Calculated properties

At the vdW-DF3-opt2 level, Ta2S5 (C2/c) shows a computed smallest direct gap of 0.546 eV.
According to DFT (LDA), InScN2 (C2/m, monoclinic) (+1.2% uniaxial strain along [001]) has a computed smallest direct gap of 1.399 eV.
At the DFT-HSE06 level, BaGeP (P-6m2, hexagonal) shows a density of states within about 0.2 eV of the Fermi level of 0.365 states/eV per atom and a mean Fermi velocity of 7.699 10⁵ m/s.
According to DFT-HSE06, beta-Al2SrO4 (P6322, hexagonal) has a computed smallest direct gap of 5.360 eV. Experimentally, Al2SrO4 (P21) has an optical gap of 6.5 eV (onset of fundamental absorption in VUV spectra).